First-principles data

BaLu2CdO5 in No. 63; r²SCAN; net spin moment: 0.00 μ_B/atom
Zr5Sb3P in No. 193; PBEsol; mean atomic volume: 20.3 Å³/atom
Li3GaP2 in Cmce, gap: HSE06, wavelength: 589, thickness: 500; r2SCAN+rVV10 with independent particles and HSE06's gap; spread in the absorption edge across light polarizations: 0.22 eV; α at λ = 589 nm: 0.03 per μm; photovoltaic efficiency limit for an absorber thickness of 500 nm: 10.9 %; independent-particle electronic dielectric constant: 7.32
Ba2CuF6 in No. 64; r2SCAN+rVV10; mean atomic volume: 14.7 Å³/atom [observed: volume 15.09 Å³/atom (diffraction)]
RaFe2Se4 in No. 87; r2SCAN+rVV10; maximum magnetic moment on an individual atom: 3.24 μ_B; saturation magnetisation μ_0M_s: 0.00 T
BaPt in P63/mmc; PBE; net spin moment: 0.00 μ_B/atom
KMnO4 in No. 166; r²SCAN; computed bandgap: 2.30 eV
half-Heusler LiMgP; r²SCAN; mean atomic volume: 17.9 Å³/atom